orthorhombic YFeO3 (Pnma): theory against experiment

Néel temperature
- calculated, r2SCAN: 610 K
- experiment: 643 K (orthorhombic distorted perovskite, canted antiferromagnet, printed as Curie temperature)
- experiment: 644 K (orthorhombic perovskite, canted, weak ferromagnetism)
- experiment: 640 K

Volume
- calculated, HSE06: 11.2 Å³/atom
- calculated, PBEsol: 10.96 Å³/atom
- calculated, revPBE: 11.67 Å³/atom
- calculated, r2SCANh: 11.16 Å³/atom
- calculated, B3LYP: 11.51 Å³/atom
- calculated, LDA: 9.81 Å³/atom
- calculated, PBE0: 11.2 Å³/atom
- calculated, vdW-DF-cx: 11.06 Å³/atom
- calculated, r2SCAN: 11.21 Å³/atom
- calculated, PBE: 11.42 Å³/atom
- calculated, rVV10: 11.54 Å³/atom
- calculated, MACE-MPA-0 (machine-learned potential): 11.76 Å³/atom
- calculated, rev-vdW-DF2: 11.19 Å³/atom
- calculated, HSE06+D3: 10.98 Å³/atom
- experiment: 11.19 Å³/atom (diffraction)

Density
- calculated, r2SCAN+U: 5.67 g/cm³
- calculated, r2SCAN: 5.71 g/cm³
- calculated, PBE: 5.61 g/cm³
- calculated, HSE06: 5.72 g/cm³
- calculated, r2SCAN+rVV10: 5.76 g/cm³
- calculated, PBEsol: 6.112 g/cm³
- experiment: 5.667 g/cm³ (perovskite, from unit-cell volume)

Band gap
- calculated, PBEsol: 0.37 eV
- calculated, PBE: 0.58 eV
- calculated, GLLB-SC, on the r2SCAN+U structure: 5.39 eV
- calculated, LDA: 0.00 eV
- calculated, HSE06+D3: 3.63 eV
- calculated, vdW-DF3-opt2: 0.45 eV
- calculated, G0W0@r2SCAN+U with spin-orbit coupling, on the r2SCAN+U structure: 3.81 eV
- calculated, LAK: 2.13 eV
- calculated, PBE0: 4.41 eV
- calculated, r2SCAN+D3: 1.65 eV
- calculated, GW (G0W0@r2SCAN): 2.93 eV
- calculated, B3LYP: 3.54 eV
- calculated, HSE06: 3.63 eV
- calculated, PBEsol with its own U and V, on the r2SCAN+U structure: 3.27 eV
- experiment: 2.6 eV
- experiment: 2.58 eV

Transverse speed of sound
- calculated, r2SCAN+U: 4.01 km/s
- experiment: 4000 m/s, or 4 km/s
- experiment: 4.1 km/s (single crystal, 298 K)

Longitudinal speed of sound
- calculated, r2SCAN+U: 7.45 km/s
- experiment: 6.9 km/s (single crystal)